{"formula": "ordered Sn0.2Ge0.8Te", "sg": "I4/mmm", "xc": "GGA-PBEsol", "volume per atom [Å³ per atom]": 28.1}
{"formula": "Zr4Al2CN", "sg": "P-3m1", "xc": "GGA-PBEsol", "volume per atom [Å³ per atom]": 16.6}
{"formula": "CuBiTe2", "sg": "P3m1", "xc": "GGA-PBEsol", "volume per atom [Å³ per atom]": 31.6}
{"formula": "ordered W0.25Mo0.75S2", "sg": "Pmm2", "case": "(010) plane strained biaxially by +1%", "xc": "GFN1-xTB (tight binding)", "remark": "doubtful: it relaxed to a cell whose proportions differ from the given one's by over 8%", "volume per atom [Å³ per atom]": 17.9}
{"formula": "AlSb (aluminium antimonide)", "case": "(001) plane strained biaxially by -1.5%", "xc": "GGA-PBEsol", "volume per atom [Å³ per atom]": 28.7, "measured": "unstrained AlSb (F-43m): volume = 28.86 Å³/atom (diffraction)"}
{"formula": "KLaSn2O6", "sg": "P4/mmm", "case": "(001) plane strained biaxially by +0.5%", "xc": "MACE-MPA-0 (machine-learned potential)", "volume per atom [Å³ per atom]": 13.9}
{"formula": "ordered CdHf0.5Zr0.5O3", "sg": "Fm-3m", "xc": "SevenNet-l3i5 (machine-learned potential)", "volume per atom [Å³ per atom]": 14.1}
{"formula": "CaCuP", "sg": "P63/mmc", "case": "-1% biaxial strain in the (0001) plane", "xc": "SevenNet-0 (machine-learned potential)", "volume per atom [Å³ per atom]": 18.4}
{"formula": "PbCuHfO4", "sg": "I4mm", "xc": "AM05", "volume per atom [Å³ per atom]": 13.0}
{"formula": "LaYO3 (lanthanum yttriate)", "sg": "P3m1", "xc": "RPBE", "volume per atom [Å³ per atom]": 15.7}
{"formula": "ordered Ge1.5Si1.5N4", "sg": "P-6", "case": "pressure: 10 GPa", "xc": "GGA-PBE", "volume per atom [Å³ per atom]": 11.1}
{"formula": "ZrMo2O8 (zirconium(IV) molybdate)", "sg": "C2/c", "case": "uniaxial [100] strain of -2%", "xc": "GGA-PBE", "volume per atom [Å³ per atom]": 13.5, "measured": "unstrained ZrMo2O8 (C2/c): volume = 13.00 Å³/atom (diffraction)"}
{"formula": "Cu2OSe", "sg": "P-4m2", "xc": "MACE-MPA-0 (machine-learned potential)", "volume per atom [Å³ per atom]": 15.4}
{"formula": "CaB2PtO6", "sg": "R-3", "xc": "GGA-PBE", "volume per atom [Å³ per atom]": 11.0}
{"formula": "NbRe3", "sg": "P2/m", "xc": "GGA-PBEsol", "volume per atom [Å³ per atom]": 15.2}
{"formula": "ordered NiGe0.25Si0.75", "sg": "R3", "xc": "GGA-PBE", "volume per atom [Å³ per atom]": 12.0}
{"formula": "ordered Sn0.5Si0.5O2", "sg": "Pmma", "xc": "GGA-PBE", "volume per atom [Å³ per atom]": 22.6}
{"formula": "Sc5AlN6", "sg": "C2/m", "case": "(001) plane strained biaxially by +2%", "xc": "GGA-PBE", "volume per atom [Å³ per atom]": 11.4}
{"formula": "1T-TiSe2", "sg": "P-3m1", "case": "at 2 GPa", "xc": "GGA-PBE", "volume per atom [Å³ per atom]": 21.3, "measured": "TiSe2 (P-3m1) at ambient pressure: volume = 21.80 Å³/atom (diffraction)"}
{"formula": "simple cubic elemental tin", "xc": "vdW-DF-cx", "volume per atom [Å³ per atom]": 28.9, "measured": "Sn (I41/amd): volume = 27.05 Å³/atom (diffraction)"}
{"formula": "Ho2YNi9Zn6", "sg": "P6/mmm", "xc": "GGA-PBE", "volume per atom [Å³ per atom]": 14.8}
{"formula": "ordered Zr0.25Ti0.75Si0.5Ge0.5", "sg": "Pm", "case": "pressure: 8 GPa", "xc": "GGA-PBE", "volume per atom [Å³ per atom]": 15.5}
{"formula": "tetragonal Ruddlesden-Popper Sr3Hf2O7", "case": "pressure: 6 GPa", "xc": "PET-OMat-S (machine-learned potential)", "volume per atom [Å³ per atom]": 14.3}
{"formula": "ordered ZnS0.5Se0.5", "sg": "P-4m2", "xc": "revPBE", "volume per atom [Å³ per atom]": 23.1}
{"formula": "CsPbI3", "sg": "P4/mbm", "case": "-1.5% biaxial strain in the (001) plane", "xc": "vdW-DF2", "volume per atom [Å³ per atom]": 51.4, "measured": "unstrained CsPbI3 (Pnma): volume = 44.39 Å³/atom (293 K, diffraction)"}
{"formula": "ordered CdSe0.5Te0.5", "sg": "R3m", "case": "(0001) plane strained biaxially by -1%", "xc": "bond-order (force field)", "volume per atom [Å³ per atom]": 30.3}
{"formula": "InSbTe3", "sg": "C2/m", "xc": "PBE+D3(BJ)", "volume per atom [Å³ per atom]": 30.6}
{"formula": "Fe3Co5", "sg": "Pmm2", "case": "uniaxial [001] strain of -1.5%", "xc": "MACE-MPA-0 (machine-learned potential)", "volume per atom [Å³ per atom]": 11.5}
{"formula": "Hf3NbO8", "sg": "Amm2", "xc": "PET-OMat-S (machine-learned potential)", "volume per atom [Å³ per atom]": 11.2}
{"formula": "Ta2TiC3", "sg": "Immm", "case": "(010) plane strained biaxially by -0.5%", "xc": "SevenNet-0 (machine-learned potential)", "volume per atom [Å³ per atom]": 10.8}
{"formula": "SnSi", "sg": "Pmma", "xc": "GFN1-xTB (tight binding)", "volume per atom [Å³ per atom]": 27.2}
{"formula": "Al2Cu", "sg": "I4/mmm", "case": "pressure: 6 GPa", "xc": "SevenNet-l3i5 (machine-learned potential)", "volume per atom [Å³ per atom]": 13.7, "measured": "Al2Cu (I4/mcm) at ambient pressure: volume = 14.96 Å³/atom (diffraction)"}